r2SCAN meta-GGA run on Pt₆Sb in P6₃/m finished: enthalpy of formation = -0.06 eV per atom
r2SCAN meta-GGA run on MoZr₁₅O₆N₁₈ in R3 finished: crystal density = 5.81 g/cc, energy relative to competing phases = 26 meV atom⁻¹, E_coh = 6.98 eV per atom
the study of adsorption in HSE06 (starting from r2SCAN's structures) run on Mn₁₇O₃₂As₆(001) surface in P-1, slab: large finished: hydrogen adsorption energy calculated with the HSE06 hybrid functional = -1.23 eV
r2SCAN+rVV10 run on Sn₄Sr₃As₄ in C2/m finished: modulus of rigidity = 25 GPa, E-modulus = 64 GPa
r2SCAN meta-GGA run on Zr3WRe5 in Cmcm, (110) surface finished: γ_surf = 2.98 J/m^2
the study of doping limits (r2SCAN, against HSE06's band edges) run on SnHf₂GeO₈ in I-42m finished: p-type dopability limit above the valence band edge = 1.67 eV, depth of the n-type pinning level below the bottom of the conduction band = -0.11 eV
HSE06 hybrid DFT run on Cd₁₁Hg₅P₃₂ in P1 finished: theoretical minimum vertical gap between the valence and conduction bands = 2.23 eV, bandgap calculated with spin–orbit coupling (SOC) = 2.05 eV
r2SCAN meta-GGA run on Pt₈Mo(301) surface in I4/mmm finished: γ_surf = 1.82 J/m^2
r2SCAN meta-GGA run on lanthanum dioxymonocyanamide(311) surface in Cmce finished: VBM depth below vacuum (semi-local functional) = 5.10 eV, E_vac − E_CBM (semilocal DFT) = 1.15 eV
the study of doping limits (r2SCAN, against HSE06's band edges) run on tantala in I4₁/amd finished: p-type dopability limit above the valence band edge = 1.51 eV, depth of the n-type pinning level below the bottom of the conduction band = -0.79 eV
an optimally tuned hybrid (PBE-based) run on AlGaSb₂ in I-42d finished: tuned SR EXX fraction = 27.2 %, Wannier function spread (tuning orbital) = 4.01 Å²
r2SCAN meta-GGA run on ZnCu₂Sr₂O₂Te₂(114) surface in I4/mmm finished: γ_surf = 0.58 J/m^2
r2SCAN meta-GGA run on CaCl2 in Pa-3, (201) surface finished: γ_surf = 0.35 J/m^2
DFT (PBEsol) run on Ta₃CdHgTl₃O₁₄ in C2/c finished: enthalpy of formation = -1.78 eV per atom
r2SCAN meta-GGA run on Ti2TaC2N in P-3m1, (01-12) surface finished: γ_surf = 1.67 J/m^2
r2SCAN meta-GGA run on Ca₂Na₃SbO₆ in Fddd finished: modulus of rigidity = 56 GPa, E-modulus = 139 GPa
r2SCAN meta-GGA run on IrW₄B₄(001) surface in C2/m finished: electron work function = 4.90 eV
r2SCAN meta-GGA run on calcium oxalate in Pmna finished: magnetic moment per atom = 0.00 μB/atom
r2SCAN+U+rVV10 run on ZnMo3F20 in P-1 finished: magnetic moment per atom = 0.00 μB/atom
HSE06 hybrid DFT run on Sb2O5 in C2/c finished: theoretical energy band gap = 2.82 eV; vs experimental value: Sb2O5 (phase not stated): band gap = 3.0 eV (anodic passive film on the metal)
r2SCAN meta-GGA run on Ba₂TlF₇ in R-3 finished: cell volume per atom = 16.9 Å3/atom
r2SCAN+rVV10 run on PbNb₂Ta in P4/nmm finished: crystal density = 11.48 g/cc, E_coh = 6.14 eV per atom, DOS at EF = 0.863 per eV per atom
r2SCAN meta-GGA run on AlIr₃Fe₄ in Pmmm finished: modulus of rigidity = 119 GPa, E-modulus = 304 GPa
r2SCAN meta-GGA run on ZrTi2N in Cmmm, (110) surface finished: γ_surf = 2.38 J/m^2
r2SCAN meta-GGA run on ZnRhO3 in R-3 finished: enthalpy of formation = -1.12 eV per atom
r2SCAN meta-GGA run on silver trifluoride in P2₁/c finished: theoretical energy band gap = 0.32 eV
r2SCAN+U run on Al₄NiGeO₉ in P-1 finished: enthalpy of formation = -2.79 eV per atom
r2SCAN meta-GGA run on lithium ditungstate in P-1 finished: theoretical minimum vertical gap between the valence and conduction bands = 4.12 eV; vs experimental value: band gap = 4.03 eV (powder, UV-Vis diffuse reflectance)
HSE06 hybrid DFT run on Mo₁₆OsMg₇O₅₆ in P1 finished: theoretical energy band gap = 1.79 eV
r2SCAN+rVV10 run on Ga₄GeSb₂Te in I-42m finished: magnetic moment per atom = 0.00 μB/atom
r2SCAN+rVV10 run on YTbSb₂(10-12) surface in P-3m1 finished: electron work function = 3.89 eV
r2SCAN meta-GGA run on AlTiAu₂(111) surface in Fm-3m finished: γ_surf = 1.18 J/m^2